| compound | space group | method | compression modulus [GPa] | measured |
|---|---|---|---|---|
| Zn₂Si | Fm3̄m, no. 225 | PET-OMat-S (machine-learned potential) | 69 | - |
| B1 gallium nitride | - | r²SCAN | 245 | bulk modulus 208 GPa (NaCl type, high-pressure phase, equation-of-state fit, high-pressure X-ray diffraction) |
| WTaGe₂Si₂ | Amm2, no. 38 | PET-OMat-S (machine-learned potential) | 172 | - |
| titanium(IV) nitride (Ti₃N₄) | R3̄m, no. 166 | PBEsol | 236 | Ti3N4 (I-43d): bulk modulus 290 GPa (X-ray P-V equation of state in a diamond anvil cell) |
| Pb₃SSeTe | P3m1, no. 156 | PET-OMat-S (machine-learned potential) | 43 | - |
| CrAu₂ | Fmmm, no. 69 | PBEsol | 152 | - |
| Rh₄As₄Te₃S | Cm, no. 8 | MACE-MPA-0 (machine-learned potential) | 116 | - |
| Mo₄C₃ | Cmmm, no. 65 | PET-MAD-S 1.6 (machine-learned potential) | 304 | - |
| Mg₂Y₃In | P3̄m1, no. 164 | PBEsol | 52 | - |
| Cs₄BiAsSb₄ | Fmm2, no. 42 | PBEsol | 9 | - |
| HfRhBi | F4̄3m, no. 216 | SevenNet-l3i5+D3(BJ) (machine-learned potential) | 145 | - |
| Mg₂AuAlTe₄ | I4̄2m, no. 121 | PET-OMAD-S (machine-learned potential) | 43 | - |
| Al4PAs3 | P-4m2 | PBEsol+D3(BJ) | 80 | - |
| TiNbCu₂Si₄ | P4mm, no. 99 | PBEsol | 162 | - |
| NbCu2Al | P4mm | MACE-MPA-0 (machine-learned potential) | 154 | - |
| Mn₅Co | P6̄2m, no. 189 | MEAM (force field) | 148 | - |
| AgInSn | P42/mmc | PET-MAD-S 1.6 (machine-learned potential) | 58 | - |
| KTlGeCl₆ | F4̄3m, no. 216 | PBEsol | 18 | - |
| K₂SnMg₂Te₄ | C2/m, no. 12 | PET-OMat-S (machine-learned potential) | 18 | - |
| SrTa₂Si₂C | P4/mmm, no. 123 | HSE06 | 147 | - |
| Hg₄Zn₂S₃Se₃ | P3m1, no. 156 | r²SCAN | 57 | - |
| La2ZnO2 | I4/mmm | PET-OMat-S (machine-learned potential) | 48 | - |
| Ra₃CaO₄ | Cmmm, no. 65 | PBEsol | 73 | - |
| SrCa2SSe2 | Immm | PBEsol | 52 | - |